GW (G₀W₀@PBE) run on ScF3 (space group Pm-3m) finished: theoretical smallest direct gap = 11.41 eV
rev-vdW-DF2 run on monoclinic InS (indium(II) sulfide) (space group C2/m), -1% biaxial strain in the (001) plane finished: theoretical smallest direct gap = 1.490 eV; vs lab value: unstrained InS (Pnnm): smallest direct gap = 2.45 eV (single crystal, 290 K, electroreflectance)
DFT-LDA run on SnGeSe2 (space group P4mm) finished: theoretical smallest direct gap = 0.561 eV
HSE06@PBE run on wurtzite ZnS (space group P63mc), +1% biaxial strain in the (0001) plane finished: theoretical smallest direct gap = 3.173 eV; vs lab value: unstrained ZnS (2H, P63mc): band gap = 3.91 eV (2 K, gap at Gamma)
GGA-PBE run on orthorhombic sodium potassium sulfide Na2KS3 (space group Amm2), +1.5% uniaxial strain along [100] finished: theoretical smallest direct gap = 1.602 eV
GLLB-SC run on cubic CsAlO2 (caesium aluminate) (space group Fd-3m) finished: theoretical smallest direct gap = 8.208 eV
HSE06@PBE run on InAlO3 (space group R32), +2.25% uniaxial strain along [0001] finished: theoretical smallest direct gap = 4.442 eV
HSE06 hybrid DFT run on Ti2Hf2S4TeSe3, free-standing 2D crystal, +1.5% uniaxial strain along a shortest lattice vector finished: theoretical smallest direct gap = 0.728 eV